DFT results

Task: estimate the r2SCAN result for Ta2CuGa3 (space group P63/mmc, #194).
Answer: formation energy -0.3 eV per atom

Task: estimate the r²SCAN+DMFT at 600 K with a fixed double counting result for Mn2Fe5Al (space group I4/mmm, #139).
Answer: resistivity's change with a tenth of the assumed scattering rate 8 %, paramagnet's power factor at 600 K by DMFT 0.0 μW/(cm K²) and paramagnet's electronic thermal conductivity at 600 K by DMFT 15.8 W/(m K)

Q: What does r²SCAN, static, by perturbation theory give for Hg2CdZnS4 (space group I-42m, #121)?
A: The largest static d for like polarisations is 51.01 pm/V and the powder-averaged static d is 37.34 pm/V.

Q: What does HSE06 give for HfSnO4 (space group I41/amd)?
A: The computed band gap is 4.2 eV.

Q: What does r2SCAN give for InWO4 (space group P2/c, #13) (remark: the magnetic order is undecided)?
A: The largest atomic moment is 0.31 μB, the magnetisation is 0.00 T, the size of the spin polarisation at Fermi level is 0.00 % and the lead of parallel spins over the best other order is -3 meV per magnetic atom.

Task: estimate the HSE06 result for antifluorite Mg2Ge (space group Fm-3m, #225).
Answer: volume 22 Å³ per atom

Q: What does r²SCAN+rVV10 give for alpha-PdBi2 (space group C2/m, #12)?
A: The shear modulus is 22 GPa and the Young's modulus is 60 GPa.

Task: estimate the HSE06 result for PbTi3O7 (space group P21/m, #11).
Answer: computed least direct gap 3.67 eV and computed band gap with spin-orbit coupling 3.33 eV

Task: estimate the r2SCAN result for a (110) slab of Cs12Rb3Au4 (space group Im-3m, #229).
Answer: surface energy 0.1 J/m²

Q: What does r²SCAN+rVV10 give for NaZn2AlS4 (space group Pmn21, #31)?
A: The net magnetic moment is 0.0 μB per atom.

Task: estimate the HSE06 result for Ba2SrUO6 (space group Fm-3m, #225) (carriers: electrons).
Answer: assured density-of-states mass of the electrons in HSE06 without spin-orbit coupling 25.36 mₑ, complexity factor of the electrons in HSE06 without spin-orbit coupling 0.00, assured complexity factor of the electrons in HSE06 without spin-orbit coupling 0.00, least vertical distance from the electrons' band to the next, near its edge, in HSE06 without spin-orbit coupling 0.53 eV and least vertical distance from the electrons' band to the next, near its edge, in HSE06 without spin-orbit coupling, up to 5 eV 0.53 eV

Q: What does Boltzmann equation in the hybrid HSE06 give for weberite Ca2Sb2O7?
A: The share of the lattice thermal conductivity that is tunnelling between modes at 300 K by the Boltzmann equation in HSE06 is 23.92 %, the ratio of the best direction's lattice thermal conductivity to the worst's at 300 K by the Boltzmann equation in HSE06 is 1.36, the lattice thermal conductivity in its worst direction at 300 K by the Boltzmann equation in HSE06 is 2.41 W/(m K), the mean width of the phonons, as a share of their frequency, at 300 K by the Boltzmann equation in HSE06 is 4.82 % and the mean lattice thermal conductivity in HSE06 at 300 K is 2.8 W/(m K).

Task: estimate the HSE06 result for CaBe2Te3 (space group Imm2, #44).
Answer: computed band gap 2.4 eV

Q: What does HSE06 give for Zn4OS3 (space group P-43m)?
A: The computed band gap is 2.3 eV.

Task: estimate the AMSET without the carriers' screening of phonons (r²SCAN's bands fitted to HSE06's, with spin-orbit coupling) result for Na2CuAs (space group Cmcm, #63).
Answer: mobility of electrons at 600 K by AMSET 42 cm²/(V s), peak power factor with electrons at 600 K by AMSET 18.9 μW/(cm K²), Seebeck coefficient with 10¹⁹ electrons per cm³ at 600 K by AMSET -358 μV/K, peak figure of merit with electrons at 600 K for an assumed lattice 0.66, mobility of electrons at 600 K by AMSET along the second-best axis 33 cm²/(V s) and rate at which polar phonons scatter electrons in the pure crystal at 600 K 115.2 per ps

Q: What does Meep, on r²SCAN give for IrBi3 (space group Im-3, #204)?
A: The contrast of the mask's dense lines is 92.9 % and the mask's difference in best focus between two pitches is 12.4 nm.

Task: estimate the isotropic Eliashberg theory in r²SCAN result for Ti4WC5 (space group R-3m, #166).
Answer: superconducting temperature by isotropic Eliashberg theory in r2SCAN 3.5 K

Q: What does BSE on r²SCAN give for enargite-type Cu3PS4?
A: The linear dichroism of the S K edge is 0.35 Mb and the depth of the S K edge's first peak under the conduction band by the Bethe-Salpeter equation is 1.0 eV.

Q: What does r2SCAN give for PuIn2Bi (space group P4/mmm, #123)?
A: The shear modulus is 23 GPa and the Young's modulus is 61 GPa.

Task: estimate the an optimally tuned hybrid (PBE-based) result for sulvanite Cu3TaTe4.
Answer: tuned share of exact exchange at short range 25.3 % and spread of the Wannier function that it's tuned on 3.52 Å²

Q: What does Boltzmann equation in the hybrid HSE06 give for InAl2N3 (space group Cmc21, #36)?
A: The share of the lattice thermal conductivity that is tunnelling between modes at 300 K by the Boltzmann equation in HSE06 is 0.29 %, the ratio of the best direction's lattice thermal conductivity to the worst's at 300 K by the Boltzmann equation in HSE06 is 1.04, the lattice thermal conductivity in its worst direction at 300 K by the Boltzmann equation in HSE06 is 65.69 W/(m K), the mean width of the phonons, as a share of their frequency, in HSE06 at 300 K is 0.4 % and the mean lattice thermal conductivity in HSE06 at 300 K is 67.41 W/(m K).

Task: estimate the HSE06 result for KMgP (space group P4/nmm, #129).
Answer: computed least direct gap 2.54 eV, density 2.09 g/cm³ and energy above competing phases -164 meV/atom

Q: What does r2SCAN give for ScVP (space group Pnma, #62)?
A: The density is 4.62 g/cm³, the energy above competing phases is 8 meV/atom, the cohesive energy is 5.20 eV/atom and the states at Fermi level is 0.51 per eV per atom.

Task: estimate the HSE06 result for AsIO5 (space group Cc).
Answer: static dielectric constant 18

Q: What does r2SCAN give for La3Rh4Ge4 (space group Immm)?
A: The shear modulus is 44 GPa and the Young's modulus is 117 GPa.

Task: estimate the r²SCAN+rVV10 result for gray antimony (Sb).
Answer: net magnetic moment 0.0 μB per atom

Task: estimate the r²SCAN, at 300 K with vibrations result for CaScO(BO3) (space group Pnma, #62).
Answer: volume at 300 K with vibrations by r2SCAN 11.69 Å³ per atom
In experiments on CaScO(BO3) (Pnma), the volume is 11.65 Å³/atom (296 K, diffraction).

Q: What does r²SCAN+U give for Mn3Fe4(PO4)6 (space group P-1, #2)?
A: The shear modulus is 54.5 GPa and the Young's modulus is 142 GPa.

Q: What does r2SCAN give for Sc3CoGe3 (space group C2/m, #12)?
A: The density is 5.56 g/cm³, the energy above competing phases is 4 meV/atom, the cohesive energy is 4.87 eV/atom and the states at Fermi level is 0.43 per eV per atom.

Q: What does r2SCAN give for LiSbO3 (space group R3c)?
A: The bulk modulus is 151 GPa.

Task: estimate the r2SCAN result for PtTi3N2 (space group P63/mmc, #194).
Answer: density 8.72 g/cm³, energy above competing phases 52 meV/atom, cohesive energy 6.47 eV/atom and states at Fermi level 0.43 per eV per atom

Q: What does Boltzmann equation in r²SCAN give for AlN?
A: The share of the lattice thermal conductivity that is tunnelling between modes at 300 K by the Boltzmann equation in r2SCAN is 0.03 %, the ratio of the best direction's lattice thermal conductivity to the worst's at 300 K by the Boltzmann equation in r2SCAN is 1.12, the lattice thermal conductivity in its worst direction at 300 K by the Boltzmann equation in r2SCAN is 311.57 W/(m K), the mean width of the phonons, as a share of their frequency, at 300 K by the Boltzmann equation in r2SCAN is 0.19 % and the mean lattice thermal conductivity in r2SCAN at 300 K is 336.9 W/(m K).
In experiments on AlN (P63mc), the thermal conductivity is 285 W/(m K) (hexagonal).